Computed values

With HSEsol, we obtain for NaClO3 in P2_13, No. 198 a theoretical direct band gap of 7.64 eV.
Calculations on CdCl2 in R-3m, No. 166 with HSE06 yield a theoretical direct band gap of 5.15 eV. When it is measured, the band gap is 6.4 eV (single crystal, near-normal-incidence reflectance).
Calculations on InBiBa2S5 in Cmc2_1, No. 36 (structure from r2SCAN with the rVV10 vdW correction) with QSGW yield a theoretical direct band gap of 3.47 eV.
Calculations on orthorhombic PdSe2 in Pbca with LAK yield a theoretical direct band gap of 1.15 eV.
Calculations on antifluorite Na2Se in Fm-3m with vdW-DF2 yield a theoretical direct band gap of 1.84 eV.
With DD-RSH-CAM with spin-orbit coupling, we obtain for zincblende ZnSe in F-43m, No. 216 (using the r²SCAN-relaxed structure) a theoretical direct band gap of 2.91 eV. When it is measured, the band gap is 2.67 eV (zincblende).
With DD-RSH-CAM, we obtain for SmNaP2S6 in P2_1/c, No. 14 (using the r²SCAN-relaxed structure) (remark: 4f levels left out) a theoretical direct band gap of 4.49 eV.
With r2SCANh, we obtain for Tm2CdS4 in Fd-3m (on the r2SCAN structure) (remark: 4f levels left out) a theoretical direct band gap of 2.20 eV. Experiment gives Tm2CdS4 (Fd-3m) an optical gap of 2.4 eV (spinel, approximate, optical absorption).
With B3LYP, we obtain for rocksalt SnTe in Fm-3m, No. 225 (using the r²SCAN-relaxed structure) a theoretical direct band gap of 0.76 eV. In experiments on SnTe (Fm-3m), the band gap is 0.18 eV (NaCl type, 300 K).
With HSE06+D3, we obtain for KSbSe2 in P-1 a theoretical direct band gap of 2.05 eV.
Calculations on V2NaO4 in C2/c, No. 15 with B3LYP yield a theoretical direct band gap of 1.70 eV.
Calculations on chalcopyrite GaCuTe2 with r2SCAN yield a theoretical direct band gap of 0.72 eV. Experimentally, GaCuTe2 (I-42d) has a band gap of 1.23 eV (chalcopyrite).
Calculations on sulvanite Cu3NbS4 in P-43m with B3LYP yield a theoretical direct band gap of 3.49 eV.
With LDA, we obtain for B1 SrSe a theoretical direct band gap of 2.50 eV. Experiment gives SrSe (Fm-3m) a smallest direct gap of 4.47 eV (single crystal, optical spectra).
With G₀W₀@r2SCAN, we obtain for Pd3P2S8 in P-3m1 (on the r2SCAN+rVV10 structure) a theoretical direct band gap of 2.73 eV.
Calculations on CuBaSF in P4/nmm, No. 129 with LDA yield a theoretical direct band gap of 1.42 eV. As measured, it has a band gap of 3.2 eV (P4/nmm, 298 K, bulk, undoped).
With r2SCANh, we obtain for ferroelectric LiNbO3 in R3c a theoretical direct band gap of 4.95 eV. Experiment gives it a smallest direct gap of 3.9 eV (single crystal, 298 K, direct transition).
With DD-r2SCANH with spin-orbit coupling, we obtain for HgCl2 in Pnma, No. 62 (structure from r2SCAN with the rVV10 vdW correction) a theoretical direct band gap of 5.29 eV. In the lab, HgCl2 (Pnma) shows an optical gap of 4.45 eV (300 K, optical absorption edge).
Calculations on pyrochlore Y2Ti2O7 in Fd-3m (on the r2SCAN structure) with PBE0 yield a theoretical direct band gap of 5.25 eV.
With HSE06, we obtain for orthorhombic SnCd2O4 (using the r²SCAN-relaxed structure) a theoretical direct band gap of 2.09 eV.
Calculations on CsScSe2O6 in Pnma, No. 62 (using the r²SCAN-relaxed structure) with B3LYP (remark: it relaxed far from the starting structure) yield a theoretical direct band gap of 6.24 eV. Measurements on it find an optical gap of 5.2 eV (298 K, UV-vis diffuse reflectance).
Calculations on BiPS4 in Ibca, No. 73 with HSE06, corrected for spin-orbit coupling yield a theoretical direct band gap of 2.10 eV.
Calculations on As2O5 in P2_12_12_1, No. 19 with HSE06 yield a theoretical direct band gap of 3.82 eV.
Calculations on delafossite GaAgO2 in R-3m, No. 166 with r2SCAN0 yield a theoretical direct band gap of 4.64 eV. Measurements on GaAgO2 (β, cristobalite structure, Pna21) find a band gap of 2.18 eV.